DFT results

A free-standing 2D crystal of arsenic (As) (space group P-3m1, #164) (4 layers) was studied in r²SCAN+D3(BJ), where its avg. NN distance r_NN equals 2.475 Å, its distance between the outermost atomic planes equals 15.22 Å and its average layer spacing d_avg equals 4.617 Å.
The (010) facet of Co6Al5Ge (space group Cmmm, #65) (6.0 Å film) was studied in HSE06 (remark: doubtful: it includes the strain energy of another functional's geometry), where its E_surf equals 1.99 J m⁻².
A neutral nickel vacancy defect (Vac(Ni)) (site 5 of 5) in Fe3PtNi8 (space group P2/m, #10) (24-atom cell, from the pure elements) was studied in PBEsol, where its ΔE_f equals 1.79 eV.
The (10-10) surface of Hf2N (space group P-3m1) (11.1 Å film) was studied in r²SCAN+SOC (remark: doubtful: it includes the strain energy of another functional's geometry), where its E_surf equals 2.77 J m⁻².
In the lab, BN (F-43m) shows a volume of 5.91 Å³/atom (diffraction). BN (space group F-43m) was studied in PBEsol+D3, where its atomic volume equals 5.8 Å³ per atom.
A thin film exposing the (10-10) face of Zr3RhCo2Ga3 (about 12 Å thick (on the ordered crystal's own axes), with Fe for the outermost Co) was studied in PBEsol, where its avg. NN distance r_NN equals 2.526 Å, its distance between the outermost atomic planes equals 10.46 Å and its nearest-neighbor distance between a substituted site and the rest of the film equals 2.464 Å.
Hafnium at the zirconium position (Hf(Zr)) (next to 1 B and 5 N) in Zr5BN4 (space group I4/m, #87) (1 in 15) was studied in HSE06, where its density of states within about 0.4 eV of the Fermi energy equals 0.224 states/eV per atom.
Within PBEsol, a neutral silver vacancy defect (Vac(Ag)) (site 1 of 3) in Sc6Ag5Bi (space group Immm, #71) (24-atom cell) (remark: doubtful: it relaxed to a cell whose proportions differ from the given one's by over 8%) is found to have a density of states within about 0.4 eV of the Fermi energy of 1.078 states/eV per atom.
Within HISS, a neutral Se vacancy (site 1 of 3) in Pt5S4Se3Te3 (space group P1) (30-atom cell) is found to have a density of states within about 0.4 eV of the Fermi energy of 0.145 states/eV per atom.
Cadmium at the bismuth position (Cd(Bi)) in Ca2Bi2Se5 (space group P-3m1, #164) (1 in 8) was studied in HSE06+D3(BJ), where its calculated largest gap near E_F equals 1.446 eV and its calculated HOMO-LUMO energy gap ΔE_HL equals 0.000 eV.
Within TM, a free-standing 2D crystal of vanadium oxydibromide (VOBr2) (space group Immm, #71) (2 layers) is found to have a total magnetic moment per atom of 0.25 μ_B/atom.
The (100) facet of FeCu8 (space group I4/mmm, #139) (7.6 Å film) was studied in HSE06 (remark: not the ground state; doubtful: it includes the strain energy of another functional's geometry), where its E_surf equals 1.51 J m⁻².